First-principles data

HSE gives stannite-type ZnCu2GeTe4 (-1.5% uniaxial strain along [100]) a volume of 27.3 A^3/atom.
r2SCAN+SOC predicts that orthorhombic InHf2B2 in Cmmm, No. 65 (on the lattice of Ti2InB2) has a calculated VBM–CBM gap of 0.00 eV.
MACE-MPA-0 (machine-learned potential) predicts that scheelite calcium wolframate has a volume of 13.7 A^3/atom. As measured, it has a volume of 13.03 Å³/atom (diffraction).
PET-MAD-S 1.6 (machine-learned potential) predicts that Mo3N in P-6m2 (remark: without LO-TO splitting) has a highest Γ-point phonon frequency of 534 cm^-1.
PET-OMAD-S (machine-learned potential) predicts that orthorhombic Cd2Ca3 in Immm, No. 71 has a formation energy per atom of -0.26 eV per atom.
HSE06+BSE gives monoclinic AlBN2 in Cm, No. 8 (at 4.5 GPa) a ground-state direct-exciton binding energy of 0.396 eV, a lowest optically allowed excitonic transition energy of 4.452 eV and a RI at 589 nm (incl. excitons) of 2.323.
PET-OMat-S (machine-learned potential) predicts that Mg2Si in Fm-3m has a volume of 21.5 A^3/atom. Experiment gives it a volume of 21.22 Å³/atom (diffraction).
PET-MAD-S 1.6 (machine-learned potential) gives trigonal Rh3Ge2 in P-3m1, No. 164 a wavenumber of the lowest-lying optical phonon at the Brillouin zone centre (negative if imaginary) of 128.2 cm^-1.